| formula | symmetry | system | method | remark | result | experiment |
|---|---|---|---|---|---|---|
| MgCd5SeTe5 | P3m1, trigonal | - | r²SCAN | - | calculated direct gap Eg,dir 1.243 eV | - |
| RbCdCl2Br | P4/mmm, tetragonal | lattice fixed to that of CsCdCl2Br | r²SCAN | - | Voigt–Reuss–Hill shear modulus 14.01 GPa; isotropic Young's modulus in the Voigt–Reuss–Hill (VRH) scheme 36.36 GPa; elastic modulus C11 54.70 GPa; elastic modulus C12 18.60 GPa; elastic modulus C13 16.89 GPa | - |
| YGeTaO6 | P312, trigonal | - | mBJ | - | E_onset (α = 10 μm⁻¹) 5.562 eV; optical reflectivity at a wavelength of 589 nm 9.922 %; optical constant n at 589 nm 1.920; k at 589 nm 0.000; optical constant n at 193 nm 2.162; k at 193 nm 0.913 | - |
| TaMoFe4 | P-3m1, trigonal | +2.4% biaxial (0001) strain at constant perpendicular cell length | r²SCAN | - | density of states within about 0.4 eV of the Fermi energy 0.903 states/eV per atom; spin polarization near EF 3.37 %; largest local spin magnetic moment μ_spin 2.560 μ_B | - |
| FePdSe4 | C2/m, monoclinic | 120° spiral magnetic order | HSE06 | - | largest local spin magnetic moment μ_spin 2.664 μ_B | - |
| Ga2TeSe | - | two-dimensional crystal | GW (G0W0 from HSE06) | - | calculated direct gap Eg,dir 2.988 eV | - |
| ScIn3N4 | P-43m, cubic | - | RS-DDH | - | calculated direct gap Eg,dir 2.012 eV | - |
| Hf2Co | I4/mcm | - | r²SCAN | - | ρ 13.02 g/cc; avg. NN distance rNN 2.670 angstrom; cell parameter a 6.206 angstrom; unit-cell parameter c 5.508 angstrom; avg. NN distance at the Hf site (15 neighbors) 3.125 angstrom | - |
| Hf2TiGe | Cmcm, orthorhombic | - | r²SCAN | - | ρ 10.73 g/cc; avg. NN distance rNN 2.864 angstrom; cell parameter a 6.137 angstrom; length of lattice vector b 10.05 angstrom; unit-cell parameter c 4.789 angstrom; avg. NN distance at the Hf site (12 neighbors) 2.979 angstrom | - |
| CsAlSe2O8 | P-3m1 | at 8 GPa | mTASK | - | average electron effective mass 0.59 m₀ | - |
| Ba2MnB2O6 | C2/m, monoclinic | AFM, alternating (010) planes | DD-RSH-CAM | - | largest local spin magnetic moment μ_spin 4.687 μ_B | - |
| ZrV3 | P4/nmm, tetragonal | - | r²SCAN | - | lowest zone-centre optic mode frequency (negative when imaginary) 28.71 1/cm | - |
| HfTiGe2O8 | Imm2 | - | LDA | - | calculated direct gap Eg,dir 1.566 eV | - |
| Ta4Os | I4/m, tetragonal | - | PET-OMat-S (machine-learned potential) | - | formation energy -0.24 eV per atom | - |
| Zr3AlC | Pm-3m, cubic | (001)-plane biaxial strain: +1% | r²SCAN | - | ρ 5.542 g/cc; avg. NN distance rNN 2.453 angstrom; shortest Zr nearest-neighbour distance 2.249 angstrom; maximum first-shell Zr–neighbour separation r_max 2.282 angstrom; lattice strain perpendicular to the (001) planes -0.472 % | - |
| Ba2CaB2Se6 | C2/m, monoclinic | - | PBEsol | doubtful | hole eff. mass (directional harmonic avg.) 0.522 m₀ | - |
| SOCl2 | P21/m, monoclinic | - | v2-sregTM | - | hole eff. mass (directional harmonic avg.) 2.930 m₀ | - |
| MoSn2S4Se2 | P-3m1, trigonal | - | PBEsol+DMFT | - | largest local d moment surviving at long times in the paramagnet 0.776 μ_B; maximum instantaneous local moment of a d shell 2.006 μ_B; quasiparticle mass enhancement 1.667 | - |
| RbIBr6 | P-1, triclinic | - | HSE06 | - | calculated VBM–CBM gap 2.74 eV | - |
| C14H8O2 | P21/c | at 1 GPa | PET-OMat-S+D3(BJ) (machine-learned potential) | doubtful: it relaxed to a cell whose proportions differ from the given one's by over 8% | volume per atom 8.9 Å3/atom | C14H8O2 (P21/c) at ambient pressure: volume 9.93 Å³/atom (260 K, diffraction) |
| B7NAs6 | I-4m2, tetragonal | lattice fixed to that of B7NP6 | PBEsol | - | density of states within about 0.4 eV of the Fermi energy 0.024 states/eV per atom | - |
| CuZnInSe3 | Cm | - | MACE-MPA-0 (machine-learned potential) | - | volume per atom 24.8 Å3/atom | - |
| C4H6N6S3 | C2/c, monoclinic | - | PBEsol+D3(BJ) | doubtful | average electron effective mass 4.96 m₀ | - |
| AuAg2 | Immm, orthorhombic | - | MS-PBEl | - | density of states within about 0.2 eV of the Fermi energy 0.258 states/eV per atom; mean Fermi velocity ⟨vF⟩ 11.90 10⁵ m/s | - |
| ZrS2O8 | C2/m | - | r2SCAN+rVV10 | - | E_onset (α = 10 μm⁻¹) 4.674 eV; optical reflectivity at a wavelength of 589 nm 8.741 %; optical constant n at 589 nm 1.839; k at 589 nm 0.000; optical constant n at 193 nm 1.971; k at 193 nm 0.214 | - |
| LuFeNO | P4/mmm, tetragonal | ↑↑ spin arrangement | HISS | doubtful | calculated VBM–CBM gap 1.40 eV | - |
| MoCu3 | P63/mmc, hexagonal | - | optB88-vdW | doubtful: it includes the strain energy of another functional's geometry | formation energy 0.35 eV per atom | - |
| WNb2S4Se2 | P3m1, trigonal | (0001)-plane biaxial strain: +4.5% | LAK | - | density of states within about 0.2 eV of the Fermi energy 0.714 states/eV per atom | - |
| W4Cr9 | R-3m, rhombohedral | (0001)-plane biaxial strain: -1.6% | rVV10 | - | density of states within about 0.4 eV of the Fermi energy 1.106 states/eV per atom | - |
| PbOsF6 | R-3, rhombohedral | - | HSE06 | doubtful | calculated VBM–CBM gap 1.99 eV | - |
| TiTa2Mo | F-43m, cubic | - | WC | doubtful: it includes the strain energy of another functional's geometry | formation energy -0.01 eV per atom | - |
| Zr2IrCo | P4/mmm | - | PET-OMat-S (machine-learned potential) | - | Voigt–Reuss–Hill shear modulus 39.87 GPa; isotropic Young's modulus in the Voigt–Reuss–Hill (VRH) scheme 110.9 GPa; elastic modulus C11 224.4 GPa; elastic modulus C12 119.2 GPa; elastic modulus C13 156.2 GPa; elastic modulus C33 209.1 GPa | - |